Within r²SCAN+D3(BJ), ordered YHf$_{0.5}$Ti$_{0.5}$NO$_2$ (C2) is found to have a volume of 12 Å³/atom.

Within WC, ordered LaIn$_{0.5}$Ga$_{0.5}$ (Fm$\bar{3}$m) is found to have a density of states within about 0.2 eV of the Fermi level of 0.635 states/eV per atom and a mean Fermi velocity of 3.564 10⁵ m/s.

Ca$_6$Se$_3$TeS$_2$ (C2/m) was studied in DFT-PBEsol, where its lowest optical phonon at the zone centre (negative if imaginary) equals 69.21 cm⁻¹, its mean electronic relative permittivity equals 5.842 and its long-wavelength refractive index (mean over directions) equals 2.417.

Zn$_3$Cu$_2$Y (P6/mmm) was studied in DFT-PBEsol, where its phonon-limited resistivity at 300 K equals 14 μΩ cm.

Sn$_3$Ge$_3$S$_2$Te$_4$ (Cm) was studied in DFT-PBEsol, where its volume equals 26 Å³/atom.

Co$_3$ZrB (Pm$\bar{3}$m) was studied in DFT-r2SCAN (remark: doubtful: the average over energy may be far from the value at the Fermi level itself, and can even change the other way), where its density of states within about 0.2 eV of the Fermi level equals 0.316 states/eV per atom.

MoTe$_2$ (P$\bar{6}$m2) was studied in r²SCAN+rVV10 (remark: without LO-TO splitting), where its highest zone-center phonon frequency equals 292 cm-1. Experiment gives MoTe2 (P63/mmc) a highest zone-centre phonon of 290 cm⁻¹ (micro-Raman).

Within SOGGA11-X, Mg$_2$PN$_3$ (Cmc2$_1$) (+0.5% uniaxial strain parallel to [001]) is found to have a calculated band gap of 7.2 eV. In experiments on unstrained Mg2PN3 (Cmc21), the band gap is 5.3 eV (powder, N K-edge X-ray emission and absorption spectroscopy).

Within DFT-PBEsol, ordered Hg$_{0.5}$Cd$_{0.5}$Se$_{0.75}$Te$_{0.25}$ (Pm) is found to have a lowest optical phonon at the zone centre (negative if imaginary) of 20.73 cm⁻¹.

H$_2$InI$_5$ (P1) was studied in rVV10 (remark: without LO-TO splitting), where its highest zone-center phonon frequency equals 1879 cm-1.

CoRhBaP$_2$ (I$\bar{4}$m2) (cell parameters taken from BaRhCoAs$_2$) was studied in DFT-PBEsol, where its density of states within about 0.2 eV of the Fermi level equals 0.763 states/eV per atom, its spin polarisation near the Fermi level equals 22.63 % and its largest spin moment on one atom equals 0.490 μB.

Within DFT-HSE06, Sn6S2SeTe3 (C2/m) (on the lattice of Pb6S2SeTe3) is found to have a calculated band gap of 0.3 eV.

Al2RuPd (Fm-3m) was studied in DFT-PBEsol (remark: doubtful), where its mean Fermi velocity equals 5.159 10⁵ m/s.

ZrTi2InC (P4/mmm) was studied in rev-vdW-DF2, where its formation energy equals -0.6 eV/atom.

Within PET-OMat-S (machine-learned potential), Zn$_3$CdMg$_2$Se$_6$ (P3m1) is found to have a volume of 26 Å³/atom.

Within DFT-r2SCAN, InCu$_4$Re (F$\bar{4}$3m) is found to have a lowest optical phonon at the zone centre (negative if imaginary) of 76.97 cm⁻¹.

Within DFT-HSE06, Ti$_2$PbO$_5$ (Pmmn) (cell parameters taken from CaTi$_2$O$_5$) is found to have a calculated smallest direct gap of 3.493 eV.

RbLiHgTe (F-43m) was studied in DFT (LDA), where its calculated band gap equals 1.4 eV.

TaLaCa$_2$O$_6$ (R$\bar{3}$) was studied in DFT-HSE06, where its calculated smallest direct gap equals 5.535 eV and its hole mass (harmonic mean over directions) equals 2.644 m_e.

Within DFT-PBEsol, TiN is found to have a density of states within about 0.2 eV of the Fermi level of 0.402 states/eV per atom, a mean Fermi velocity of 7.301 10⁵ m/s, a Drude plasma energy (mean over directions) of 7.911 eV and a resistivity times mean free path, ρλ (mean over directions) of 5.971 10⁻¹⁶ Ω m². Experimentally, it has a plasma energy of 7 eV.

HfIrRhNi (Pmmm) was studied in DFT-PBEsol, where its bulk modulus equals 248 GPa.

Ga$_4$Pb$_3$BaO$_{10}$ (P1) was studied in DFT-r2SCAN, where its formation energy equals -1.8 eV/atom.

PbCs$_2$F$_6$ (P$\bar{3}$m1) was studied in PET-MAD-S 1.6 (machine-learned potential), where its lowest optical phonon at the zone centre (negative if imaginary) equals 60.05 cm⁻¹.

Al$_2$RhNi (P4/mmm) was studied in DFT-HSE06, where its lowest optical phonon at the zone centre (negative if imaginary) equals 130.7 cm⁻¹.